crystal & symmetry & system & theory & remark & result & lab value \\
\hline
CuMnSe2 & R-3m & - & PBEsol & doubtful: it includes the strain energy of another functional's geometry & ΔH$_f$ -0.25 eV per atom & - \\
ordered Hf$_{0.5}$Zr$_{0.5}$O$_2$ & P$\bar{4}$m2 & - & GLLB-SC & - & calculated smallest direct gap 7.513 eV & - \\
sinoite (disilicon dinitride oxide) & - & - & PBE & - & volume 12.2 A^3/atom & volume = 11.82 Å³/atom (diffraction) \\
KLiNb2O6 & R3m & R3m order with 40% unlike pairs & SevenNet-l3i5 (machine-learned potential) & - & E − E(R3 ordering) 284.1 meV per atom & - \\
SrBeS4 & P21/c & - & PET-MAD-S 1.6 (machine-learned potential) & doubtful: it relaxed to a cell whose proportions differ from the given one's by over 8% & volume 21.2 A^3/atom & - \\
AlCo & Pm$\bar{3}$m & cell parameters taken from TiCo & vdW-DF-cx & - & total magnetic moment per atom 0.00 μ_B/atom & - \\
InAl$_5$N$_6$ & R3 & - & PET-OMat-S (machine-learned potential) & - & volume 11.4 A^3/atom & - \\
diamond cubic silicon & - & - & rSCAN & - & volume 20.1 A^3/atom & volume = 20.02 Å³/atom (298 K, diffraction) \\
Zn$_2$Sn$_2$P$_3$As & C2 & +2% equibiaxial strain in (010) & PBE & - & energy relative to the unstrained structure 5.778 meV per atom; average of the two in-plane principal stresses (tension taken as positive) 1.813 GPa & - \\
HfGeSi$_4$N$_8$ & I$\bar{4}$ & -1.5% equibiaxial strain in (001) & PBE & - & energy relative to the unstrained structure 3.686 meV per atom; average of the two in-plane principal stresses (tension taken as positive) -3.630 GPa & - \\
Ru$_4$SiPd & P$\bar{6}$m2 & - & PBEsol & doubtful: it includes the strain energy of another functional's geometry & ΔH$_f$ 0.18 eV per atom & - \\
CaB6 & Pm-3m & - & PET-MAD-S 1.6 (machine-learned potential) & - & volume 10.1 A^3/atom & volume = 10.17 Å³/atom (diffraction) \\
InGaAlP$_3$ & Cm & -3% strain applied along the [010] axis & SevenNet-0 (machine-learned potential) & - & energy relative to the unstrained structure 5.346 meV per atom; uniaxial tensile stress (negative in compression) -2.498 GPa & - \\
Cu2CoAl & P-3m1 & +0.75% uniaxial strain along [0001] & PBEsol & - & total magnetic moment per atom 0.00 μ_B/atom & - \\
InGaSeTe & P6$_3$mc & - & r2SCAN+D3(BJ) & - & volume 30.0 A^3/atom & - \\
LaScO$_3$ (lanthanum scandate) & P3m1 & - & MACE-MPA-0+D3(BJ) (machine-learned potential) & - & volume 13.9 A^3/atom & LaScO3 (Pnma): volume = 13.31 Å³/atom (diffraction) \\
Nb2Si3C3Sn2 & R3m & - & LDA & - & ΔH$_f$ 0.37 eV per atom & - \\
CsRbSiBrI5 & Imm2 & +1.6% biaxial strain in the (001) plane & GLLB-SC & - & electron effective mass 0.38 m₀ & - \\
LiVNBr & P-6m2 & at 4 GPa & r2SCAN & - & D(E) averaged from about 0.2 eV below to about 0.2 eV above E$_F$ 0.220 states/eV per atom; spin polarisation of the electronic states near the Fermi level 86.26 %; largest single-site spin moment (m$_{max}$) 1.046 Bohr magnetons & - \\
BaCaTi2O6 & Imm2 & -1% uniaxial strain along [100] & PBE & doubtful & distance from titanium to the furthest atom in its first coordination sphere 2.185 Å & - \\
Sn4C3Ge & Amm2 & - & rev-vdW-DF2 & without LO-TO splitting & top zone-centre optical mode 524 cm^-1 & - \\
elpasolite Rb2NaAlF6 & Fm-3m & - & PBE & - & calculated energy gap 6.80 eV & - \\
ordered Na$_{0.5}$Li$_{0.5}$Se & P6$_3$/mmc & cell parameters taken from NaLiS$_2$ & r2SCAN+D4 & - & calculated smallest direct gap 1.025 eV & - \\
NaLiY$_2$S$_4$ & P$\bar{1}$ & P$\bar{1}$-ordered & PBEsol & doubtful: it relaxed to a cell whose proportions differ from the given one's by over 8% & volume 20.8 A^3/atom & - \\